Simulation summary

Within DFT-r2SCAN, the Rh-Sn compound Rh3Sn2 (space group P-6m2, no. 187) is found to have an enthalpy of formation of -0.29 eV/atom.

K2Te (potassium telluride) (space group Fm-3m, no. 225) was studied in r2SCAN+rVV10, where its enthalpy of formation equals -1.21 eV/atom.

Within r2SCAN+rVV10, Br4 Cs2 Sb1 (space group I4/mmm, no. 139) is found to have an enthalpy of formation of -1.34 eV/atom.

Within DFT-r2SCAN, the Li-Ca-Pb compound LiCaPb (space group P-6m2, no. 187) is found to have an enthalpy of formation of -0.58 eV/atom.

HgVO3 (mercury vanadium oxide) (space group P2_1/c, no. 14) was studied in r2SCAN+rVV10, where its enthalpy of formation equals -1.91 eV/atom.

Within DFT-r2SCAN, Ca4 Cl5 N1 (space group C2/m, no. 12) is found to have an enthalpy of formation of -2.34 eV/atom.

Within DFT-HSE06, O3 Pb1 Te1 (space group R3m, no. 160) is found to have an enthalpy of formation of -0.98 eV/atom.

Within r2SCAN+rVV10, MnGeP2 chalcopyrite is found to have an enthalpy of formation of -0.26 eV/atom.

Within DFT-r2SCAN, Ir2GaGe3 (iridium gallium germanide) (space group P-4m2, no. 115) is found to have an enthalpy of formation of -0.26 eV/atom.

Na2BaH3Br (space group I4mm) was studied in DFT-r2SCAN, where its enthalpy of formation equals -0.80 eV/atom.

Within DFT-r2SCAN, the Ta-In-Ga compound Ta6InGa (space group Pm-3, no. 200) is found to have an enthalpy of formation of -0.01 eV/atom.

Within DFT-r2SCAN, ZrV2H3 (zirconium vanadium hydride) (space group R-3m, no. 166) is found to have an enthalpy of formation of -0.35 eV/atom.

Within r2SCAN+rVV10, ZrTiTe4 (zirconium titanium telluride) (space group P2/m, no. 10) is found to have an enthalpy of formation of -0.93 eV/atom.

the Er-Y-Al compound Er4YAl15 (space group R-3m, no. 166) was studied in DFT-r2SCAN, where its enthalpy of formation equals -0.46 eV/atom.

the Ta-Tc-Mn compound Ta2TcMn (space group Fm-3m, no. 225) was studied in DFT-r2SCAN, where its enthalpy of formation equals -0.32 eV/atom.

Within r2SCAN+rVV10, TaS2 (space group C2/m) is found to have an enthalpy of formation of -1.19 eV/atom. Measurements on TaS2 (P63/mmc) find a formation enthalpy of -354 kJ/mol, or -1.223 eV/atom (powder, Kubaschewski's thermochemical tables).

Ga1 O4 Sb1 (space group P-42_1m, no. 113) was studied in DFT-HSE06, where its enthalpy of formation equals -1.64 eV/atom.

Mg2ZnBN3 (space group R3m) was studied in r2SCAN+rVV10, where its enthalpy of formation equals -0.88 eV/atom.

Within DFT-r2SCAN, LiCa4Al3N6 (space group C2) is found to have an enthalpy of formation of -1.14 eV/atom.

Within DFT-r2SCAN, TlY2Te3 (thallium yttrium telluride) (space group P-3m1, no. 164) is found to have an enthalpy of formation of -1.35 eV/atom.

Within DFT-r2SCAN, Y3Mg3N5 (yttrium magnesium nitride) (space group R3m, no. 160) is found to have an enthalpy of formation of -1.44 eV/atom.

Within DFT-PBE, ScIrAl2 (space group Fm-3m) is found to have an enthalpy of formation of -0.70 eV/atom.

Within HSE06+D3, F2 Ga1 H2 N1 (space group Amm2, no. 38) is found to have an enthalpy of formation of -1.54 eV/atom.

Within DFT-r2SCAN, the Li-Nb-Pd compound LiNbPd2 (space group Fm-3m, no. 225) is found to have an enthalpy of formation of -0.23 eV/atom.

Within DFT-HSE06, MgSc2Se4 spinel is found to have an enthalpy of formation of -1.80 eV/atom.

Y2GaI2 (yttrium gallium iodide) (space group P-3m1, no. 164) was studied in optB86b-vdW, where its enthalpy of formation equals -1.08 eV/atom.

Within r2SCAN+rVV10, TlNbI6 (space group R-3) is found to have an enthalpy of formation of -0.53 eV/atom.

Sr2As (strontium arsenide) (space group I4/mmm, no. 139) was studied in DFT-PBEsol, where its enthalpy of formation equals -0.89 eV/atom.

Within rev-vdW-DF2, 2H-LiNbS2 (space group P6_3/mmc, no. 194) is found to have an enthalpy of formation of -1.43 eV/atom.

C2 Na1 O2 (space group P2_1/c, no. 14) was studied in r2SCAN+rVV10, where its enthalpy of formation equals -1.09 eV/atom.

Br1 Cu1 Hg1 S1 (space group Pmma, no. 51) was studied in r2SCAN+D4, where its enthalpy of formation equals -0.37 eV/atom.

Within DFT-r2SCAN, the Li-Mg-Sn compound LiMgSn4 (space group Pmmm, no. 47) is found to have an enthalpy of formation of -0.01 eV/atom.